Task: estimate the HSE06 result for Al2GeS in I-42d, no. 122 (temperature: 300).
Answer: HSE06 lattice thermal conductivity κ_lat in the c direction at 300 K from the phonon Boltzmann equation 16.48 W m⁻¹ K⁻¹

As measured, CuInTe2 (I-42d) has a thermal conductivity of 4.9 W/(m K) (chalcopyrite, 300 K).
Q: What does HSE06 give for copper indium telluride (CuInTe2) in I-42d, no. 122 (temperature: 300)?
A: The HSE06 lattice thermal conductivity κ_lat in the c direction at 300 K from the phonon Boltzmann equation is 7.05 W m⁻¹ K⁻¹.

Q: What does HSE06 give for Mg2CdZnS4 in I-42m, no. 121 (temperature: 300)?
A: The HSE06 lattice thermal conductivity κ_lat in the c direction at 300 K from the phonon Boltzmann equation is 8.62 W m⁻¹ K⁻¹.

Task: estimate the HSE06 result for Zn2ScSbO6 in R3, no. 146 (temperature: 300).
Answer: HSE06 lattice thermal conductivity κ_lat in the c direction at 300 K from the phonon Boltzmann equation 4.56 W m⁻¹ K⁻¹

Q: What does HSE06 give for ScGaO3 in C2/m, no. 12 (temperature: 300)?
A: The HSE06 lattice thermal conductivity κ_lat in the c direction at 300 K from the phonon Boltzmann equation is 19.14 W m⁻¹ K⁻¹.

Task: estimate the HSE06 result for Sr6ScAl(BO3)6 in R-3 (temperature: 300).
Answer: HSE06 lattice thermal conductivity κ_lat in the c direction at 300 K from the phonon Boltzmann equation 2.96 W m⁻¹ K⁻¹

Q: What does HSE06 give for Mg2GaSbO6 in R3 (temperature: 300)?
A: The HSE06 lattice thermal conductivity κ_lat in the c direction at 300 K from the phonon Boltzmann equation is 12.77 W m⁻¹ K⁻¹.

In experiments on ZnAs (Pbca), the thermal conductivity is 2 W/(m K) (295 K, total conductivity measured at 2-400 K).
Q: What does HSE06 give for ZnAs in Pbca (temperature: 300)?
A: The HSE06 lattice thermal conductivity κ_lat in the c direction at 300 K from the phonon Boltzmann equation is 3.45 W m⁻¹ K⁻¹.

Task: estimate the HSE06 result for ZnAlON in Pca21, no. 29 (temperature: 300).
Answer: HSE06 lattice thermal conductivity κ_lat in the c direction at 300 K from the phonon Boltzmann equation 32.36 W m⁻¹ K⁻¹

As measured, MgSiO3 (enstatite, Pbca) has a thermal conductivity of 4.34 W/(m K) (293 K).
Q: What does HSE06 give for high-temperature clinoenstatite (MgSiO3) in C2/c (temperature: 300)?
A: The HSE06 lattice thermal conductivity κ_lat in the c direction at 300 K from the phonon Boltzmann equation is 10.38 W m⁻¹ K⁻¹.

Task: estimate the HSE06 result for CuHg2BS4 in I-4, no. 82 (temperature: 300).
Answer: HSE06 lattice thermal conductivity κ_lat in the c direction at 300 K from the phonon Boltzmann equation 0.89 W m⁻¹ K⁻¹

Q: What does HSE06 give for CaY2Se2S2 in P2/m (temperature: 300)?
A: The HSE06 lattice thermal conductivity κ_lat in the c direction at 300 K from the phonon Boltzmann equation is 3.47 W m⁻¹ K⁻¹.

Task: estimate the HSE06 result for BeAl2Te4 in I-4, no. 82 (temperature: 300).
Answer: HSE06 lattice thermal conductivity κ_lat in the c direction at 300 K from the phonon Boltzmann equation 9.43 W m⁻¹ K⁻¹

Task: estimate the HSE06 result for CuBe2GaTe4 in I-42m, no. 121 (temperature: 300).
Answer: HSE06 lattice thermal conductivity κ_lat in the c direction at 300 K from the phonon Boltzmann equation 16.90 W m⁻¹ K⁻¹

Q: What does HSE06 give for orthorhombic zinc silicon nitride (temperature: 300)?
A: The HSE06 lattice thermal conductivity κ_lat in the c direction at 300 K from the phonon Boltzmann equation is 61.07 W m⁻¹ K⁻¹.

Q: What does HSE06 give for PbSb2O6-type CaSb2O6 in P-31m (temperature: 300)?
A: The HSE06 lattice thermal conductivity κ_lat in the c direction at 300 K from the phonon Boltzmann equation is 5.73 W m⁻¹ K⁻¹.

Q: What does HSE06 give for NaP4N7 in C2/c, no. 15 (temperature: 300)?
A: The HSE06 lattice thermal conductivity κ_lat in the c direction at 300 K from the phonon Boltzmann equation is 28.74 W m⁻¹ K⁻¹.

Task: estimate the HSE06 result for GaTiO3 in P-3, no. 147 (temperature: 300).
Answer: HSE06 lattice thermal conductivity κ_lat in the c direction at 300 K from the phonon Boltzmann equation 11.21 W m⁻¹ K⁻¹

Task: estimate the HSE06 result for calcite-type indium borate in R-3c, no. 167 (temperature: 300).
Answer: HSE06 lattice thermal conductivity κ_lat in the c direction at 300 K from the phonon Boltzmann equation 16.06 W m⁻¹ K⁻¹

Task: estimate the HSE06 result for CdBeSe2 in I-42d (temperature: 300).
Answer: HSE06 lattice thermal conductivity κ_lat in the c direction at 300 K from the phonon Boltzmann equation 6.94 W m⁻¹ K⁻¹

Measurements on CuGaTe2 (I-42d) find a thermal conductivity of 8 W/(m K) (polycrystal, 295 K, laser flash with Dulong-Petit heat capacity).
Q: What does HSE06+D3 give for chalcopyrite copper gallium telluride (temperature: 300)?
A: The HSE06 lattice thermal conductivity κ_lat in the c direction at 300 K from the phonon Boltzmann equation is 14.55 W m⁻¹ K⁻¹.

Q: What does HSE06 give for CaTi(BO3)2 in R-3 (temperature: 300)?
A: The HSE06 lattice thermal conductivity κ_lat in the c direction at 300 K from the phonon Boltzmann equation is 5.90 W m⁻¹ K⁻¹.

Task: estimate the HSE06 result for wurtzite-stannite Cu2ZnGeS4 in Pmn21 (temperature: 300).
Answer: HSE06 lattice thermal conductivity κ_lat in the c direction at 300 K from the phonon Boltzmann equation 8.11 W m⁻¹ K⁻¹

Q: What does HSE06 give for Y2Be2SiO7 in P-421m (temperature: 300)?
A: The HSE06 lattice thermal conductivity κ_lat in the c direction at 300 K from the phonon Boltzmann equation is 7.60 W m⁻¹ K⁻¹.